{"compound": "ordered Hf0.5Ti0.5O2", "space_group": "Pmn2_1, No. 31", "system": "+3.38% shear strain between [001] and [010]", "method": "DFT-PBE", "energy relative to the unstrained cell [meV/atom]": 1.128, "shear stress [GPa]": 0.561}
{"compound": "In3GaAlN5", "space_group": "R3m, No. 160", "method": "DFT-PBE", "volume [Å³ per atom]": 14.1}
{"compound": "Ba2RuTaO6", "space_group": "P4/mmm, No. 123", "method": "DFT-PBE", "net moment [μB per atom]": 0.10}
{"compound": "HfZrVSe6", "system": "freestanding sheet", "method": "DFT (LDA)", "net moment [μB per atom]": 0.20}
{"compound": "Cu", "space_group": "Fm-3m", "method": "DFT-PBE", "density of states at the Fermi level [states/eV per atom]": 0.308, "mean Fermi velocity [10⁵ m/s]": 10.80, "shear modulus (Hill average) [GPa]": 51.57, "Young's modulus (Hill average) [GPa]": 138.0, "elastic constant C11 [GPa]": 178.1, "elastic constant C12 [GPa]": 124.5, "lab value": "shear modulus = 45.5 GPa (polycrystal, 291 K, worked, oscillation method), Young's modulus = 125 GPa (annealed), C11 = 171 GPa (single crystal, 298 K), C12 = 119.9 GPa (single crystal, 298 K)"}
{"compound": "beta-brass (CuZn)", "system": "-1.2% biaxial strain in the (110) plane", "method": "DFT-PBE", "density of states within about 0.2 eV of the Fermi level [states/eV per atom]": 0.249, "mean Fermi velocity [10⁵ m/s]": 12.91, "energy relative to the unstrained cell [meV/atom]": 2.457, "mean in-plane stress, positive in tension [GPa]": -2.645}
{"compound": "10H-zinc(II) sulfide", "space_group": "P6_3mc, No. 186", "system": "+3% uniaxial strain along [11-20]", "method": "DFT-PBEsol", "mean transverse strain [%]": -0.913}
{"compound": "La2RuAlO6", "space_group": "P4/mmm, No. 123", "method": "TPSS", "density of states within about 0.2 eV of the Fermi level [states/eV per atom]": 0.365, "largest spin moment on one atom [μB]": 0.001}
{"compound": "BSbO4", "space_group": "P6_422, No. 181", "method": "MACE-MPA-0 (machine-learned potential)", "remark": "without LO-TO splitting", "top optical phonon [cm⁻¹]": 975}
{"compound": "BiRuO3", "space_group": "R3m", "system": "on the lattice of BiFeO3", "method": "DFT-PBE", "mean distance to the nearest neighbour [Å]": 2.056, "mean distance from the Ru site to its 6 nearest neighbours [Å]": 2.041}
{"compound": "Sr2TiNbO6", "space_group": "I4/m, No. 87", "system": "-2% uniaxial strain along [100]", "method": "MACE-MPA-0 (machine-learned potential)", "volume [Å³ per atom]": 12.8}
{"compound": "CoCl2", "system": "sheet", "method": "RPBE", "remark": "without LO-TO splitting", "top optical phonon [cm⁻¹]": 244}
{"compound": "Al2O3 (aluminium oxide)", "space_group": "R3m, No. 160", "system": "-2% biaxial strain in the (0001) plane", "method": "PET-OMAD-S (machine-learned potential)", "remark": "without LO-TO splitting", "top optical phonon [cm⁻¹]": 949, "lab value": "unstrained Al2O3 (corundum, R-3c): highest zone-centre phonon = 751 cm⁻¹ (ceramic, Raman backscattering)"}
{"compound": "Ba3SrNb2O9", "space_group": "P6_3/mmc, No. 194", "system": "-1.5% uniaxial strain along [1-100]", "method": "PET-OMat-S (machine-learned potential)", "volume [Å³ per atom]": 17.2, "lab value": "unstrained Ba3SrNb2O9 (P63/mmc): volume = 16.33 Å³/atom (diffraction)"}
{"compound": "LiAuTa2O6", "space_group": "R3, No. 146", "method": "SevenNet-0+D3(BJ) (machine-learned potential)", "bulk modulus [GPa]": 116}
{"compound": "CaAuAs", "space_group": "P63/mmc", "system": "+2% biaxial strain in the (10-10) plane, other dimensions held", "method": "PET-OMat-S (machine-learned potential)", "remark": "without LO-TO splitting", "top optical phonon [cm⁻¹]": 190}
{"compound": "VPtNi", "space_group": "Imm2, No. 44", "method": "DFT-r2SCAN", "remark": "doubtful: it includes the strain energy of another functional's geometry", "energy of formation [eV per atom]": -0.43}
{"compound": "ordered Al0.75In0.25", "space_group": "I4/mmm, No. 139", "system": "+1% biaxial strain in the (001) plane", "method": "RPBE", "density of states within about 0.2 eV of the Fermi level [states/eV per atom]": 0.452, "mean Fermi velocity [10⁵ m/s]": 13.44}
{"compound": "SnGe", "space_group": "F-43m", "method": "GFN1-xTB (tight binding)", "volume [Å³ per atom]": 28.3}
{"compound": "SnReS2Se2", "space_group": "P3m1, No. 156", "system": "+1.5% biaxial strain in the (0001) plane", "method": "PBE+D3(BJ)", "strain normal to the (0001) plane [%]": -0.868}
{"compound": "2H-barium manganite", "space_group": "P6_3/mmc, No. 194", "system": "at 4.5 GPa", "method": "DFT-PBE", "remark": "not the ground state", "net moment [μB per atom]": 0.60}
{"compound": "Cs2LiNi3F12", "space_group": "C2/m", "method": "PBE+U", "net moment [μB per atom]": 0.06}
{"compound": "HfNbCN", "space_group": "R3m, No. 160", "method": "SevenNet-l3i5 (machine-learned potential)", "energy of formation [eV per atom]": -1.13}
{"compound": "PdAu3", "space_group": "I4/mmm, No. 139", "system": "-1.5% uniaxial strain along [001]", "method": "DFT-r2SCAN", "lattice constant a [Å]": 4.157, "lattice constant c [Å]": 7.807, "density [g/cm³]": 17.16, "mean distance to the nearest neighbour [Å]": 2.851, "shortest distance from Pd to its first shell of neighbours [Å]": 2.851, "longest distance from Pd to its first shell of neighbours [Å]": 2.940}